Simulation summary

* AlLu3N in #221: DFT-r2SCAN average volume per atom 20 Å³/atom
* ordered Rb0.5K0.5Br in #225: PBEsol, harmonic lowest non-acoustic phonon frequency at Γ using the PBEsol functional (negative values denote imaginary modes) 80 cm-1, GGA-PBEsol frequency of the top Gamma-point phonon excluding the LO shift 88 cm-1, lowest cell-doubling zone-boundary phonon frequency from PBEsol (imaginary frequencies given as negative) 45 cm-1, most negative imaginary-mode wavenumber calculated with the PBEsol functional (0 if none) 0 cm-1, PBEsol highest phonon frequency ω_max 136 cm-1, ⟨ωph⟩ from PBEsol 75 cm-1
* Al5Pr2Si in #38: DFT-r2SCAN shear modulus of elasticity 50 GPa, Young's modulus E 122 GPa
* Zr5Nb9C4 in P4mm: DFT-r2SCAN calculated band gap 0.0 eV
* EuPt5H3 in P6mm: DFT-r2SCAN average volume per atom 14 Å³/atom
* KB5O7(OH)2·H2O in P21/c: r2SCAN+rVV10 net magnetization 0.0 Bohr magnetons per atom
* Cs2AgHgF6 in P42/mnm: DFT-r2SCAN net magnetization 0.0 Bohr magnetons per atom
* LuB3O6 in R3: DFT-r2SCAN average volume per atom 8 Å³/atom
* Ga2Mo in #70: DFT-r2SCAN ΔHf -0.1 eV/atom
* cubic WCdPb2O6: DD-r2SCANH with spin-orbit coupling calculated band gap 3.5 eV
* C6O2N4S2 in #2: r2SCAN+D4 theoretical density 1.99 g/cm3, formation energy ΔEcp relative to the most competing phases 350 meV atom⁻¹
* YKF4 in #141: optB86b-vdW average volume per atom 15 Å³/atom; vs experiment: YKF4 (P32): volume 15.83 Å³/atom (293 K, diffraction)